Fe3 Se1 Te2 (P4mm), uniaxially strained by -3% along [100]; PBE+D3(BJ); lattice constant c 18.34 Å; density 7.240 g/cm³; mean distance to the nearest neighbour 2.465 Å; shortest distance from Te to its first shell of neighbours 2.552 Å; longest distance from Te to its first shell of neighbours 2.584 Å; mean transverse strain 1.228 %
α-PbO2 (Pbcn); DFT-r2SCAN; calculated band gap 0.00 eV; vs experiment: PbO2 (β, P42/mnm): optical gap 1.7 eV
α-Si3N4 (P31c), +3% isotropic strain within the (0001) plane; GFN1-xTB (tight binding); calculated smallest direct gap 4.291 eV; vs experiment: unstrained Si3N4 (P31c): optical gap 5.6 eV (powder, diffuse reflectance edge)
Mg1 O6 Zn5 (P3m1), -1% isotropic strain within the (0001) plane; PBE0@PBE; calculated smallest direct gap 3.431 eV
ordered In0.5GaAl0.5O3 (R3), -0.5% isotropic strain within the (0001) plane; rSCAN; calculated smallest direct gap 3.196 eV
C2 Ge1 In4 (R3m); DFT (LDA); volume 19.6 Å³/atom
cubic LaAlO3 (Pm-3m), +3.38% shear strain between [001] and [110]; HSE06@PBE; calculated band gap 5.04 eV; vs experiment: unstrained LaAlO3 (perovskite, R-3c): band gap 5.6 eV
Cd2SSe (P-6m2), +1.2% biaxial strain in the (0001) plane; PBEsol+D3(BJ); calculated smallest direct gap 0.290 eV
Ru1 W7 (Im-3m); DFT-PBEsol; calculated band gap 0.00 eV
Gd1 Tl1 Zn1 (P6_3/mmc), -0.8% isotropic strain within the (0001) plane; DFT-PBEsol; volume 22.4 Å³/atom
ordered Ga0.5Al1.5O3 (Cm), uniaxially strained by +0.8% along [001]; DFT-PBEsol; longest distance from Al to its first shell of neighbours 2.018 Å; mean transverse strain -0.261 %
ordered Sn0.25Si0.75O2 (Cmmm), Cmm2-ordered; DFT-HSE06; calculated band gap 5.36 eV
Au2Na (Fd-3m); PET-MAD-S 1.6 (machine-learned potential); longitudinal speed of sound in a polycrystal 3.128 km/s; transverse speed of sound in a polycrystal 1.557 km/s; elastic Debye temperature 190.7 K
O3 Rb1 Ta1 (Amm2); r2SCAN+D3(BJ)-ATM; energy of formation -2.87 eV/atom
Nb1 O8 Ti2 V1 (Cmm2), uniaxially strained by +1.2% along [010]; DFT-PBE; lattice constant a 6.583 Å; lattice constant b 6.723 Å; lattice constant c 5.979 Å; density 4.613 g/cm³; mean distance to the nearest neighbour 1.935 Å; shortest distance from O to its first shell of neighbours 1.895 Å
ordered SnS1.6Se0.4 (P-3m1); PET-OMat-S+D3(BJ) (machine-learned potential); volume 23.1 Å³/atom
Mo (Im-3m); DFT-PBE; bulk modulus 259 GPa; vs experiment: bulk modulus 272.5 GPa (300 K)
As1 Ti1 (Fm-3m); DFT-PBE; bulk modulus 117 GPa
ordered W0.75Mo0.25S0.75Se1.25 (Cm), +1.6% isotropic strain within the (100) plane; SCAN; calculated band gap 0.82 eV
Ti4CN3 (Cmmm), -1% biaxial strain in the (001) plane; GFN1-xTB (tight binding); volume 9.3 Å³/atom
ordered Si0.5Ge0.5 (P-6m2); DFT-PBEsol; shear modulus (Hill average) 55.29 GPa; Young's modulus (Hill average) 135.4 GPa; elastic constant C11 165.9 GPa; elastic constant C12 46.60 GPa; elastic constant C13 30.83 GPa
rock-salt CdTe (Fm-3m), -4.5% biaxial strain in the (001) plane; PBE+D3(BJ); volume 25.7 Å³/atom; vs experiment: unstrained CdTe (F-43m): volume 34.01 Å³/atom (diffraction)
Ag1 Ir1 Mo1 Ta1 (Pmm2); DFT (LDA); density 15.62 g/cm³; mean distance to the nearest neighbour 2.756 Å; lattice constant a 2.782 Å; lattice constant b 4.482 Å; lattice constant c 4.918 Å; mean distance from the Ta site to its 12 nearest neighbours 2.793 Å
ordered Mg0.5Cd0.25Zn0.25O (P4/mmm); DFT-PBEsol; volume 10.7 Å³/atom
Ge1 Mg1 N4 Si1 Sn1 (Cm), +2% biaxial strain parallel to (001), zero out-of-plane strain; PET-OMAD-S (machine-learned potential); energy relative to the unstrained cell 8.584 meV/atom; mean in-plane stress, positive in tension 5.107 GPa
C6 Ge1 Si5 (P3m1); HSE06@PBE; calculated band gap 2.60 eV
PbOSe (P213); optB88-vdW (remark: doubtful); density of states within about 0.4 eV of the Fermi level 0.416 states/eV per atom
MnCo6 (Cmcm); DFT-PBEsol (remark: doubtful); lattice constant a 6.729 Å; lattice constant b 5.656 Å; lattice constant c 7.788 Å; density 9.155 g/cm³; mean distance to the nearest neighbour 2.258 Å
ordered Mg0.4Zn0.6O (Imm2), -0.75% isotropic strain within the (001) plane; DFT-PBEsol; energy relative to the unstrained cell 0.456 meV/atom; mean in-plane stress, positive in tension -0.750 GPa
Al1 As4 Ga6 N3 (R3m), -1% isotropic strain within the (0001) plane; DFT-PBEsol; lattice constant a 3.621 Å; lattice constant c 63.95 Å; density 5.399 g/cm³; mean distance to the nearest neighbour 2.153 Å; shortest distance from N to its first shell of neighbours 1.926 Å; longest distance from N to its first shell of neighbours 2.161 Å
Al1 Nb1 (Cmmm); PET-OMAD-S (machine-learned potential); energy of formation -0.27 eV/atom
Ba2 O6 Sn1 Zr1 (P4/mmm); DFT-PBEsol; energy of formation -2.90 eV/atom